Computed values

hexagonal Ti₅ZnSb₃ in P6₃/mcm
functional: DFT (PBEsol)
average volume per atom: 17.2 Å3/atom

rhombohedral YZnPO in R-3m
functional: DFT (PBE)
average volume per atom: 16.7 Å3/atom

hexagonal TlNbS₃ in P6₃mc
functional: r2SCAN meta-GGA
average volume per atom: 25.4 Å3/atom

rhombohedral NiCu₄Al₈ in R-3m
functional: r2SCAN meta-GGA
average volume per atom: 14.6 Å3/atom

triclinic TiNb₂Br₆ in P1
functional: r2SCAN+D4
average volume per atom: 26.0 Å3/atom

Na3MgNbO5 in P2/c
functional: r2SCAN meta-GGA
average volume per atom: 11.3 Å3/atom

Bi2O2Se in P-3m1
functional: r2SCAN meta-GGA
average volume per atom: 19.4 Å3/atom
experimental value: Bi2O2Se (I4/mmm): volume = 18.49 Å³/atom (diffraction)

triclinic Fe₇MoO₁₂ in P1
functional: r2SCAN+U
average volume per atom: 11.1 Å3/atom